At the r²SCAN level, full-Heusler Co2MnSi shows an average linear thermal expansion coefficient at 300 K of 8.2 ×10⁻⁶ K⁻¹, an average linear thermal expansion coefficient between 300 and 1000 K of 9.2 ×10⁻⁶ K⁻¹, an α_L (full QHA, 300 K) of 8.6 ×10⁻⁶ K⁻¹, an electronic thermal expansion coefficient α_el of 0.1 ×10⁻⁶ K⁻¹, a mode-averaged Grüneisen parameter ⟨γ⟩ at T = 300 K of 1.71 and a thermal pressure coefficient γ_V at 300 K of 5.7 MPa/K.
At the r²SCAN level, Mo3Zn2N (space group P4132, cubic) shows an average linear thermal expansion coefficient at 300 K of 8.8 ×10⁻⁶ K⁻¹, an average linear thermal expansion coefficient between 300 and 1000 K of 9.6 ×10⁻⁶ K⁻¹, an α_L (full QHA, 300 K) of 9.2 ×10⁻⁶ K⁻¹, an electronic thermal expansion coefficient α_el of 0.1 ×10⁻⁶ K⁻¹, a mode-averaged Grüneisen parameter ⟨γ⟩ at T = 300 K of 2.17 and a thermal pressure coefficient γ_V at 300 K of 6.2 MPa/K.
According to r²SCAN, Mg3Nb6O11 (space group P-3m1) has an average linear thermal expansion coefficient at 300 K of 5.3 ×10⁻⁶ K⁻¹, an average linear thermal expansion coefficient between 300 and 1000 K of 6.6 ×10⁻⁶ K⁻¹, an α_L (full QHA, 300 K) of 5.4 ×10⁻⁶ K⁻¹, a mode-averaged Grüneisen parameter ⟨γ⟩ at T = 300 K of 1.14, a thermal pressure coefficient γ_V at 300 K of 3.0 MPa/K and a zero-point volume expansion of 0.66 % of volume.
When Li3TaO4 (C2/c) is measured, the volume is 9.43 Å³/atom (293 K, diffraction). At the r²SCAN level, beta-lithium orthotantalate shows an average linear thermal expansion coefficient at 300 K of 18.9 ×10⁻⁶ K⁻¹, an α_L (full QHA, 300 K) of 21.0 ×10⁻⁶ K⁻¹, a mode-averaged Grüneisen parameter ⟨γ⟩ at T = 300 K of 1.62, a thermal pressure coefficient γ_V at 300 K of 5.4 MPa/K, a zero-point volume expansion of 1.52 % of volume and an average atomic volume at 300 K of 9.53 Å3/atom.
As measured, SnTe (Fm-3m) has a linear thermal expansion coefficient of 21 10⁻⁶/K (cubic, 270 K). According to r2SCAN+rVV10, rock-salt SnTe (space group Fm-3m) has an average linear thermal expansion coefficient at 300 K of 25.0 ×10⁻⁶ K⁻¹, an α_L (full QHA, 300 K) of 33.0 ×10⁻⁶ K⁻¹, an electronic thermal expansion coefficient α_el of -0.1 ×10⁻⁶ K⁻¹, a mode-averaged Grüneisen parameter ⟨γ⟩ at T = 300 K of 2.63, a thermal pressure coefficient γ_V at 300 K of 3.4 MPa/K and a zero-point volume expansion of 0.39 % of volume.
According to r2SCAN+U, ZrWO4 (space group I41/amd, tetragonal) has an average linear thermal expansion coefficient at 300 K of 7.8 ×10⁻⁶ K⁻¹, an average linear thermal expansion coefficient between 300 and 1000 K of 9.1 ×10⁻⁶ K⁻¹, an α_L (full QHA, 300 K) of 8.2 ×10⁻⁶ K⁻¹, a mode-averaged Grüneisen parameter ⟨γ⟩ at T = 300 K of 2.18, a thermal pressure coefficient γ_V at 300 K of 6.4 MPa/K and a zero-point volume expansion of 0.68 % of volume.
When MgTiO3 (R-3) is measured, the linear thermal expansion coefficient is 9.2 10⁻⁶/K (313 to 673 K, commercial dielectric ceramic grade). According to r²SCAN, geikielite (MgTiO3) (space group R-3) has an average linear thermal expansion coefficient at 300 K of 8.2 ×10⁻⁶ K⁻¹, an average linear thermal expansion coefficient between 300 and 1000 K of 9.9 ×10⁻⁶ K⁻¹, an α_L (full QHA, 300 K) of 8.4 ×10⁻⁶ K⁻¹, a mode-averaged Grüneisen parameter ⟨γ⟩ at T = 300 K of 1.42, a thermal pressure coefficient γ_V at 300 K of 4.2 MPa/K and a zero-point volume expansion of 0.89 % of volume.
According to r²SCAN, Ni2Zn3Ge (space group Fd-3m, cubic) has an average linear thermal expansion coefficient at 300 K of 16.0 ×10⁻⁶ K⁻¹, an average linear thermal expansion coefficient between 300 and 1000 K of 16.7 ×10⁻⁶ K⁻¹, an α_L (full QHA, 300 K) of 17.7 ×10⁻⁶ K⁻¹, an electronic thermal expansion coefficient α_el of 0.1 ×10⁻⁶ K⁻¹, a mode-averaged Grüneisen parameter ⟨γ⟩ at T = 300 K of 2.16 and a thermal pressure coefficient γ_V at 300 K of 6.6 MPa/K.
When TaN (phase not stated) is measured, the linear thermal expansion coefficient is 3.6 10⁻⁶/K (294 to 977 K, approximate). At the r²SCAN level, WC-type tantalum nitride shows an average linear thermal expansion coefficient at 300 K of 4.2 ×10⁻⁶ K⁻¹, an average linear thermal expansion coefficient between 300 and 1000 K of 5.3 ×10⁻⁶ K⁻¹, an α_L (full QHA, 300 K) of 4.3 ×10⁻⁶ K⁻¹, a mode-averaged Grüneisen parameter ⟨γ⟩ at T = 300 K of 1.57, a thermal pressure coefficient γ_V at 300 K of 4.5 MPa/K and a zero-point volume expansion of 0.49 % of volume.
In experiments on BaWO4 (I41/a), the linear thermal expansion coefficient is 18.35 10⁻⁶/K (scheelite, along c, 303 K, X-ray powder diffraction). At the r²SCAN level, scheelite-type BaWO4 (space group I41/a) shows an average linear thermal expansion coefficient at 300 K of 11.5 ×10⁻⁶ K⁻¹, an α_L (full QHA, 300 K) of 12.2 ×10⁻⁶ K⁻¹, a mode-averaged Grüneisen parameter ⟨γ⟩ at T = 300 K of 1.11, a thermal pressure coefficient γ_V at 300 K of 2.1 MPa/K, a zero-point volume expansion of 0.54 % of volume and an average atomic volume at 300 K of 17.05 Å3/atom.
At the r²SCAN level, Hf2Ge (space group I4/mcm, tetragonal) shows an average linear thermal expansion coefficient at 300 K of 7.6 ×10⁻⁶ K⁻¹, an average linear thermal expansion coefficient between 300 and 1000 K of 7.9 ×10⁻⁶ K⁻¹, an α_L (full QHA, 300 K) of 7.9 ×10⁻⁶ K⁻¹, a mode-averaged Grüneisen parameter ⟨γ⟩ at T = 300 K of 1.53, a thermal pressure coefficient γ_V at 300 K of 3.2 MPa/K and a zero-point volume expansion of 0.26 % of volume.
At the r²SCAN level, CrNb4S8 (space group P63/mmc) shows an average linear thermal expansion coefficient at 300 K of 8.9 ×10⁻⁶ K⁻¹, an average linear thermal expansion coefficient between 300 and 1000 K of 9.9 ×10⁻⁶ K⁻¹, an α_L (full QHA, 300 K) of 9.2 ×10⁻⁶ K⁻¹, an electronic thermal expansion coefficient α_el of 0.1 ×10⁻⁶ K⁻¹, a mode-averaged Grüneisen parameter ⟨γ⟩ at T = 300 K of 1.03 and a thermal pressure coefficient γ_V at 300 K of 2.1 MPa/K.
At the r²SCAN level, AsPO5 (space group P212121, orthorhombic) shows an average linear thermal expansion coefficient at 300 K of 5.3 ×10⁻⁶ K⁻¹, an average linear thermal expansion coefficient between 300 and 1000 K of 7.1 ×10⁻⁶ K⁻¹, an α_L (full QHA, 300 K) of 5.3 ×10⁻⁶ K⁻¹, a mode-averaged Grüneisen parameter ⟨γ⟩ at T = 300 K of 0.79, a thermal pressure coefficient γ_V at 300 K of 1.8 MPa/K and a zero-point volume expansion of 0.93 % of volume.
Experiment gives BaZnGe (P63/mmc) a volume of 27.68 Å³/atom (diffraction). At the r²SCAN level, BaZnGe (space group P63/mmc, hexagonal) shows an average linear thermal expansion coefficient at 300 K of 15.0 ×10⁻⁶ K⁻¹, an α_L (full QHA, 300 K) of 16.1 ×10⁻⁶ K⁻¹, a mode-averaged Grüneisen parameter ⟨γ⟩ at T = 300 K of 1.37, a thermal pressure coefficient γ_V at 300 K of 2.0 MPa/K, a zero-point volume expansion of 0.39 % of volume and an average atomic volume at 300 K of 28.03 Å3/atom.
According to r²SCAN, A15 V3Co has an average linear thermal expansion coefficient at 300 K of 6.7 ×10⁻⁶ K⁻¹, an average linear thermal expansion coefficient between 300 and 1000 K of 7.4 ×10⁻⁶ K⁻¹, an α_L (full QHA, 300 K) of 6.9 ×10⁻⁶ K⁻¹, an electronic thermal expansion coefficient α_el of 0.1 ×10⁻⁶ K⁻¹, a mode-averaged Grüneisen parameter ⟨γ⟩ at T = 300 K of 1.46 and a thermal pressure coefficient γ_V at 300 K of 4.5 MPa/K.
According to r²SCAN, Mn3Pd5 (space group Cmmm, orthorhombic) has an average linear thermal expansion coefficient at 300 K of 13.1 ×10⁻⁶ K⁻¹, an α_L (full QHA, 300 K) of 14.3 ×10⁻⁶ K⁻¹, a mode-averaged Grüneisen parameter ⟨γ⟩ at T = 300 K of 2.14, a thermal pressure coefficient γ_V at 300 K of 5.7 MPa/K, a zero-point volume expansion of 0.45 % of volume and an average atomic volume at 300 K of 15.03 Å3/atom.